Calculated properties

1. Na3AgO [Pm-3m], -0.8% biaxial strain in the (001) plane: PBEsol volume 19.3 Å³ per atom
2. alpha-titanium, +1% uniaxial strain parallel to [1-100]: MEAM (force field) volume 17.7 Å³ per atom [measured: unstrained Ti (P63/mmc): volume = 17.66 Å³/atom (diffraction)]
3. wurtzite CuI [P63mc]: LDA volume 26.0 Å³ per atom [measured: volume = 28.51 Å³/atom (diffraction)]
4. Ge2HfO8Zr [Amm2, no. 38]: PBEsol volume 10.5 Å³ per atom
5. CHf2N [P-3m1, no. 164]: PBEsol volume 11.9 Å³ per atom
6. Ga3AlSb4 [Cm], +2.4% biaxial strain in the (001) plane: PBEsol volume 29.6 Å³ per atom
7. In2SSe [P-6m2, no. 187], 1.5 GPa: vdW-DF-cx volume 27.0 Å³ per atom
8. IrSi2Ti [P21/m, no. 11], +0.75% uniaxial strain parallel to [001]: PBEsol volume 14.0 Å³ per atom
9. InGa4As5 [R3m]: MACE-MPA-0 (machine-learned potential) volume 24.9 Å³ per atom
10. HfNb2Mo3N6 [P-6m2], P-6m2 order with 17% unlike pairs: PET-OMAD-S (machine-learned potential) volume 10.2 Å³ per atom
11. SrFeB3O7 [Cmme]: PBE+U volume 9.5 Å³ per atom
12. NaAuF4 [I4/mcm]: PBE volume 15.0 Å³ per atom [measured: volume = 13.90 Å³/atom (diffraction)]
13. GaIn2Sb3 [Cc, no. 9]: PBE volume 34.2 Å³ per atom
14. 2H delafossite copper aluminum oxide, 4 GPa: LDA volume 9.4 Å³ per atom [measured: CuAlO2 (P63/mmc) at ambient pressure: volume = 9.99 Å³/atom (diffraction)]
15. Ca2NaO6Os [Fm-3m, no. 225]: r2SCAN volume 12.5 Å³ per atom
16. MoSTe [R3m, no. 160], +1.2% (0001) biaxial strain: rev-vdW-DF2 volume 22.1 Å³ per atom
17. ZrGeO4 [I-4m2], at 6 GPa: PBEsol volume 12.0 Å³ per atom [measured: ZrGeO4 (I41/a) at ambient pressure: volume = 10.41 Å³/atom (diffraction)]
18. zinc-blende HgSe [F-43m], -0.75% biaxial strain in the (001) plane: r2SCAN+SOC volume 29.1 Å³ per atom [measured: unstrained HgSe (F-43m): volume = 28.15 Å³/atom (diffraction)]
19. Ga6AlP3As4 [R3m]: PET-OMat-S (machine-learned potential) volume 22.5 Å³ per atom
20. CoGePt3Si3 [Pm, no. 6], -2% (010) biaxial strain: SevenNet-0 (machine-learned potential) volume 14.7 Å³ per atom
21. CNTaW [Pmm2, no. 25]: PET-MAD-S 1.6 (machine-learned potential) volume 10.7 Å³ per atom
22. LaRbS2 [R-3m, no. 166], +0.8% uniaxial strain parallel to [0001]: MACE-MPA-0+D3(BJ) (machine-learned potential) volume 30.2 Å³ per atom [measured: unstrained LaRbS2 (R-3m): volume = 30.54 Å³/atom (293 K, diffraction)]
23. omega-zirconium: MEAM (force field) volume 23.4 Å³ per atom [measured: Zr (Im-3m): volume = 23.72 Å³/atom (diffraction)]
24. MoCu5 [Cm]: LDA volume 11.7 Å³ per atom
25. Mg2Cd2SSeTe2 [Pmm2], +0.5% biaxial strain in the (001) plane: PBE volume 30.5 Å³ per atom
26. C3Ge3Si5Zr [P3m1, no. 156]: PBE volume 16.7 Å³ per atom
27. S8Sn3Zr [R-3m, no. 166], -3% uniaxial strain parallel to [0001]: PBE volume 24.0 Å³ per atom
28. In2NiO6Sn [P-6m2, no. 187]: PET-OMat-S (machine-learned potential) volume 13.0 Å³ per atom
29. Si6TaTiV [P2, no. 3], -2% (001) biaxial strain: PBEsol volume 13.1 Å³ per atom
30. δ-MoN [P63mc], +1% biaxial strain in the (0001) plane: PET-OMAD-S (machine-learned potential) volume 9.9 Å³ per atom [measured: unstrained MoN (P63mc): volume = 10.01 Å³/atom (diffraction)]
31. BiLiO2 [R-3m, no. 166]: PBE volume 13.8 Å³ per atom [measured: BiLiO2 (Ibam): volume = 14.51 Å³/atom (diffraction)]
32. Tl2CO3 [C2/m], +3% biaxial strain in the (010) plane: PBEsol volume 17.5 Å³ per atom